Simulation summary

Within PET-MAD-S 1.6 (machine-learned potential), F6KTa (Fm-3m) is found to have a V/N of 23.5 Å3/atom. As measured, unstrained In3Ni2 (P-3m1) has a volume of 17.65 Å³/atom (diffraction). In3Ni2 (P-3m1) (+1.6% uniaxial strain along [11-20]) was studied in r2SCAN+rVV10, where its V/N equals 17.5 Å3/atom. Within PET-OMat-S (machine-learned potential), Ag2AsPSr2 (Amm2) is found to have a V/N of 24.7 Å3/atom. Within r²SCAN, Rb2WOCl5 (I4mm) (+1.5% uniaxial strain along [001]) is found to have a V/N of 27.2 Å3/atom. Within HISS, CdHg3SeTe3 (R3m) is found to have a V/N of 33.1 Å3/atom. MoTa5 (C2/m) was studied in r²SCAN, where its V/N equals 17.6 Å3/atom. HfIr3Sc2 (P2/m) was studied in SG4, where its V/N equals 16.6 Å3/atom. PV3 (Pm-3n) was studied in HSE06, where its V/N equals 12.0 Å3/atom. Within PBEsol, AlCaCuY (F-43m) is found to have a V/N of 22.3 Å3/atom. As measured, NiZn (Pm-3m) has a volume of 12.30 Å³/atom (diffraction). Within PET-OMat-S (machine-learned potential), NiZn (R-3m) is found to have a V/N of 12.9 Å3/atom. Within LDA, In2Pb2STe4 (P-3m1) is found to have a V/N of 29.2 Å3/atom. When LaPtSn (Pnma) is measured, the volume is 23.63 Å³/atom (diffraction). Within MS-PBEl, LaPtSn (P-6m2) is found to have a V/N of 24.6 Å3/atom. GeLa2Rh3 (R-3m) (-4.5% biaxial strain in the (0001) plane) was studied in HSEsol, where its V/N equals 17.3 Å3/atom. Al2InP3 (P6322) (-2.4% biaxial strain in the (10-10) plane) was studied in r2SCAN+rVV10, where its V/N equals 17.3 Å3/atom. CrMo2W (P4mm) was studied in r²SCAN, where its V/N equals 14.7 Å3/atom. Be3HgTe4 (P-43m) (-3% biaxial strain in the (110) plane) was studied in r²SCAN, where its V/N equals 24.6 Å3/atom. Within PET-OMAD-S (machine-learned potential), TaNbPt3 (Cmcm) is found to have a V/N of 15.7 Å3/atom. TiCoGe (P-62m) was studied in PET-OMat-S (machine-learned potential), where its V/N equals 13.8 Å3/atom. HfScZn4 (P4/mmm) was studied in PBEsol, where its V/N equals 16.2 Å3/atom. Within PBEsol, Ca3F3N (P21/m) is found to have a V/N of 15.0 Å3/atom. Within SCAN+rVV10, IrTi3Zr2 (R-3m) is found to have a V/N of 18.0 Å3/atom. Au2InY3 (P4/mmm) (+1% biaxial strain in the (100) plane) was studied in WC, where its V/N equals 23.4 Å3/atom. Within r²SCAN, AuLa2Rh3 (R-3m) is found to have a V/N of 19.4 Å3/atom. CGeSi2 (P3m1) was studied in PBEsol, where its V/N equals 15.1 Å3/atom.